Computed values

- GePb₂SSn₂Te₄ [No. 44]: PBEsol computed direct gap Eg,dir 0.551 eV
- As₂Ba₃S₈ [No. 164]: DD-r²SCANH computed direct gap Eg,dir 2.736 eV, median of the energy distribution of optical transitions 7.803 eV
- KOTl [No. 12], -2.4% uniaxial strain parallel to [010]: WC computed direct gap Eg,dir 1.710 eV
- MgNa₄Se₆Si₂ [No. 5], -3% uniaxial strain parallel to [100]: optB88-vdW computed direct gap Eg,dir 2.903 eV; vs measured: unstrained MgNa4Se6Si2 (C2): band gap 2.85 eV (UV-vis-NIR diffuse reflectance)
- Cd₂MgSe₅Sn₂ [No. 166]: PBE0-1/3 computed direct gap Eg,dir 1.577 eV
- coesite (silicon(IV) oxide) [No. 15], biaxially strained by +1.6% in the (010) plane: HSE06 computed direct gap Eg,dir 7.656 eV, E_strained − E_unstrained 4.559 meV per atom, average in-plane normal stress (+ tensile, − compressive) 4.018 GPa; vs measured: unstrained SiO2 (P42/mnm): optical gap 8.75 eV (single crystal, 290 K, optical absorption threshold)
- Ag₂F₅In [No. 63]: SOGGA computed direct gap Eg,dir 1.064 eV
- C₁₂H₄Br₄O₂ [No. 14]: rVV10 computed direct gap Eg,dir 1.000 eV
- Al₂AsIn₄P₃Sb₂ [No. 146]: HSE06 computed direct gap Eg,dir 0.518 eV
- Cl₃CsLi₂ [No. 115]: MN12-SX computed direct gap Eg,dir 6.284 eV
- cinnabar (mercury(II) sulfide) [No. 154], pressure: 0.5 GPa: rev-vdW-DF2 computed direct gap Eg,dir 1.112 eV; vs measured: HgS (P3121) at ambient pressure: band gap 2.0 eV (red form)
- C₈H₂₄In₂N₂ [No. 14]: DD-RSH-CAM computed direct gap Eg,dir 7.793 eV
- Cd₄PbSe₂Te₃ [No. 119]: HSE06 computed direct gap Eg,dir 1.521 eV
- cubic antiperovskite Ca₃GeO [No. 221], (001)-plane biaxial strain: +3%, cell clamped out of plane: HSE12s computed direct gap Eg,dir 0.345 eV; vs measured: Ca3GeO (Imma): optical gap 0.8 eV (from a Tauc plot for a direct gap, at room temperature, by diffuse reflectance, on a pressed powder)
- HgMg₂Se₄Zn [No. 8], +2% uniaxial strain parallel to [100]: BEEF-vdW computed direct gap Eg,dir 0.922 eV
- Bi4SSeTe4 [Cm]: HSEsol computed direct gap Eg,dir 1.065 eV
- copper aluminum selenide (CuAlSe₂) [No. 194]: HSE06 computed direct gap Eg,dir 2.203 eV, median of the energy distribution of optical transitions 6.329 eV; vs measured: CuAlSe2 (chalcopyrite, I-42d): band gap 2.65 eV (110 K)
- HfZrMo4O16 [Pm], +1.6% biaxial strain in the (001) plane: CAM-B3LYP computed direct gap Eg,dir 8.158 eV
- HgPbS₃SeZn₂ [No. 8]: PBEsol computed direct gap Eg,dir 1.165 eV
- C14H14N4O6 [P-1], +3% uniaxial strain along [100], other dimensions held: r²SCAN+D3(BJ) computed direct gap Eg,dir 2.295 eV
- Y3Sc2InN6 [Pmm2]: r2SCAN computed direct gap Eg,dir 0.949 eV
- GeIn₂MgN₄ [No. 25]: HSE06 computed direct gap Eg,dir 1.124 eV
- CdHfO3 [R-3]: GW (G0W0 from r²SCAN) computed direct gap Eg,dir 4.715 eV
- Sr3GeS [Pm-3m], on the lattice of Sr3SnS: CAM-B3LYP computed direct gap Eg,dir 1.932 eV